DFT results

triclinic In₄B₂As₃P₃ (P1, No. 1) | PBEsol | volume: 21.2 Å³/atom
orthorhombic ZrSi₃O₈ (Fmm2, No. 42) | PBE | volume: 20.9 Å³/atom
monoclinic ordered CGe₀.₅Si₂.₅ (Cm, No. 8) | PBE | volume: 15.5 Å³/atom
alpha-quartz GeO₂ | PBEsol | volume: 13.6 Å³/atom [experimental value: volume 13.53 Å³/atom (diffraction)]